crystal  space group  system  theory  remark  ionization potential [eV]  expt.
GeBiSbTe4  -  two-dimensional structure  DFT (LDA)  doubtful  5.44  -
InGaS2  R3m  sheet, 2 layers  HSE06@PBE  doubtful  6.19  -
(0 1 0)-oriented In$_{3}$GaP$_{2}$As$_{2}$ surface  #8  8.3 Å thick film  MS2  -  5.28  -
(11$\bar{2}$0)-oriented wurtzite cadmium oxide surface  -  7.3 Å thick film  DFT (LDA)  -  6.33  -
In$_{2}$SeS  #164  2D sheet, 1L nanosheet  PBE+D3(BJ)  doubtful  6.09  -
titanium dioxide(B)  #12  (0 0 1)-oriented surface, 12.5 Å thick film  DFT (r2SCAN)  -  7.22  TiO2 (P42/mnm): ionisation energy 7.36 eV (single crystal, (001) face, photoelectron spectroscopy)
(11$\bar{2}$0)-oriented scandium aluminate surface  #161  7.7 Å thick film  DFT-PBEsol  -  6.58  -
In4Se3S  Cm  sheet, 2 layers  PBE+D3(BJ)  doubtful  5.66  -